Computed values

Calculations on a neutral Se vacancy (next to 3 Pb and 3 Sn) in MgPbSnSe3 (space group P3m1) (54-atom cell) with GW (G0W0@r²SCAN) yield a calculated largest energy gap near the Fermi level of 0.732 eV and a calculated ε(lowest unoccupied) − ε(highest occupied) of 0.732 eV.
With HSE06, we obtain for a neutral Ga-on-In antisite (site 1 of 3) in In$_{5}$Ga$_{2}$As$_{7}$ (space group I$\bar{4}$m2, no. 119) (28-atom supercell, referenced to the pure elements) (remark: doubtful: it includes the strain energy of another functional's geometry) an E$_{f}$ of -0.14 eV.
Calculations on the (11-20) surface of PtCoGe (space group P3m1) (4.0 Å film) with HSE06 (remark: doubtful: it includes the strain energy of another functional's geometry) yield a surface formation energy of 0.71 J/m^2.
With PBEsol, we obtain for a Hg-for-Ag substitution in Rb$_{3}$KAg$_{2}$P$_{2}$ (space group Pm, no. 6) (1 in every 8 substituted) a substitutional energy of 0.59 eV.
With PBEsol, we obtain for the (11$\bar{2}$0) PtAuAg$_{2}$ surface (space group P$\bar{6}$m2, no. 187) (thickness t = 8.4 Å) a WF of 4.67 eV.
Calculations on Y4Ni3Ga (space group Pmm2) with AM05 (remark: doubtful: it includes the strain energy of another functional's geometry) yield a ΔH$_{f}$ of -0.45 eV atom⁻¹.
Calculations on the (11$\bar{2}$0) La$_{4}$Zn$_{3}$Ga surface (space group R$\bar{3}$m, no. 166) (thickness t = 5.2 Å) with PBEsol yield a DOS near E$_{F}$ (about ±0.2 eV) of 1.437 states/eV per atom.
With HSE06, we obtain for the (010) surface of Ag3SeF2 (space group Immm) (5.2 Å film) a calculated band gap of 0.00 eV.
Calculations on an Ag-for-Hg substitution (site 1 of 2) in Hg$_{2}$GeSiAs$_{4}$ (space group I$\bar{4}$, no. 82) (1 in every 8 substituted) with r²SCAN yield a calculated ε(lowest unoccupied) − ε(highest occupied) of 0.000 eV.
Calculations on Mo substituting for Nb (site 1 of 2) in Nb3Ni5Sb5 (space group C2) (1 in 6) with GAM yield a substitutional energy of 1.28 eV.
With PET-OMat-S (machine-learned potential), we obtain for ScIn3GaN5 (space group R3m) a lowest ω$_{opt}$(Γ) (< 0 if imaginary) of 52.05 cm⁻¹.
With r²SCAN, we obtain for Fe$_{2}$NiGa (space group I4/mmm, no. 139) a magnetic moment of 1.33 Bohr magnetons per atom. In the lab, Fe2NiGa (inverse Heusler, Hg2CuTi type, F-43m) shows a saturation moment per atom of 1.222 μB (SQUID magnetometry).
Calculations on the (001) CoNi$_{2}$ surface (space group Immm, no. 71) (thickness t = 7.3 Å) with PBEsol+DMFT yield a highest long-lived on-site d-electron moment in the paramagnetic (PM) phase of 1.130 μ_B, a maximum instantaneous local moment of a d shell of 1.696 μ_B and a quasiparticle mass enhancement 1/Z of 2.888.
Calculations on Y2AgZn3Ga4 (space group P-4m2) with HSE06 yield a DOS near E$_{F}$ (about ±0.4 eV) of 0.303 states/eV per atom.
Calculations on a (001) thin film of AgSnMnTe$_{3}$ (slab thickness of about 9 Å, surface indexed in the ordered cell) with PBEsol yield a WF of 4.75 eV.
With OFR2, we obtain for TaV$_{5}$C$_{4}$ (space group C2/m, no. 12) (remark: doubtful: it includes the strain energy of another functional's geometry) a ΔH$_{f}$ of -0.56 eV atom⁻¹.
Calculations on the (001) surface of Sr5Ga2 (space group C2/c) (8.1 Å film) with r²SCAN+D3(BJ) yield a DOS near E$_{F}$ (about ±0.2 eV) of 1.090 states/eV per atom.
With OFR2, we obtain for AgCu$_{2}$MnSe$_{4}$ (space group I$\bar{4}$2m, no. 121) a DOS near E$_{F}$ (about ±0.4 eV) of 0.551 states/eV per atom, a spin polarisation near the Fermi level of 42.52 % and a largest single-site spin moment (m$_{max}$) of 2.916 μ_B.
Calculations on ZrRuCoGa (space group F$\bar{4}$3m, no. 216) with PBEsol yield a DOS near E$_{F}$ (about ±0.4 eV) of 0.283 states/eV per atom.
With HISS, we obtain for a neutral Ca-on-La antisite in CaLaNi$_{4}$Ge$_{2}$ (space group P$\bar{6}$m2, no. 187) (32 atoms per supercell) a DOS near E$_{F}$ (about ±0.4 eV) of 0.419 states/eV per atom.
Calculations on the (110) ScAg$_{2}$Zn surface (space group P4mm, no. 99) (thickness t = 11.7 Å) with LDA (remark: doubtful: it includes the strain energy of another functional's geometry) yield a surface formation energy of 1.22 J/m^2.
Calculations on Y$_{4}$AgSeS$_{2}$ (space group P2/m, no. 10) with SOGGA11 yield a DOS near E$_{F}$ (about ±0.4 eV) of 0.539 states/eV per atom.
With r²SCAN, we obtain for IrCo3 (space group P-6m2) a magnetic moment of 1.53 Bohr magnetons per atom.
With PBEsol, we obtain for an As-for-Ge substitution in A15 Cr$_{3}$Ge (1 in every 8 substituted) a substitutional energy of 0.06 eV.